Simulation summary

NaGeTaO5 in C2/c, No. 15, (110) surface plane
functional: r²SCAN
specific surface energy: 1.05 J/m²

B-type dysprosium sesquioxide, Br_i center
functional: r²SCAN
remark: with the framework broken
Br–host binding energy for a single guest atom: -4.11 eV

Rb2Zn5As4 in Cmcm, No. 63
functional: r²SCAN
mean atomic volume: 22.1 Å³/atom
observed: volume 22.12 Å³/atom (173 K, diffraction)

HfSi26C27 in F-43m, No. 216, (311) surface plane
functional: r²SCAN
remark: may be polar
specific surface energy: 3.65 J/m²